When Ti<sub>2</sub>DyLiO<sub>6</sub> in R3, #146 is calculated with r²SCAN, for one domain at 0 K, the size of the longitudinal piezoelectric coefficient d along c is 18.4 pC/N. We ran r2SCAN on In<sub>3</sub>Sr<sub>4</sub>Ge<sub>4</sub> in C2/m, #12 and found that its formation energy is -0.60 eV per atom. When Ta<sub>3</sub>N<sub>4</sub> in Amm2, #38 is calculated with r2SCAN, the width of the clear window above the lowest plasmon is 0.00 eV, the width of the hyperbolic range of photon energy is 0.41 eV, the chroma C* is 4, the lightness L* is 69, the redness a* is -3 and the yellowness b* is -2. We ran r²SCAN, for the best-conducting or the mean polarisation on β-titanium trichloride and found that its energy of the lowest plasmon for the best-conducting or the mean polarisation is 1.79 eV. When Pt<sub>5</sub>P<sub>2</sub> in C2/c, #15 is calculated with r2SCAN, the magnetic moment is 0.00 μB per atom. We ran r2SCAN on Pb₂DySbO₆ in R3 (remark: 4f moments left out) and found that its magnetic moment is 0.00 μB per atom. Experimentally, PbO (P4/nmm) has a smallest direct gap of 2.84 eV (300 K, optical absorption). When lead(II) oxide (PbO) in C2/c, #15 is calculated with r²SCAN+rVV10, the theoretical least direct gap is 2.49 eV. We ran r2SCAN on Ga<sub>2</sub>Au<sub>2</sub>Ba in I4/mmm, #139 and found that its redness a* less yellowness b* is 0.00. We ran r2SCAN on SrAuSi3 in P4/nmm and found that its volume is 19.5 Å³ per atom. When Ta2Ga6SnC in R-3m is calculated with PBEsol, the density is 8.80 g/cm³ and the states at Fermi level is 0.43 per eV per atom. We ran phonons alone in PBEsol, at 300 K on IrCoB<sub>2</sub> in P-6m2, #187 and found that its mean free path of electrons at 300 K is 18.8 nm. When KSeO2F in Pnma is calculated with r²SCAN+rVV10, the volume is 17.6 Å³ per atom.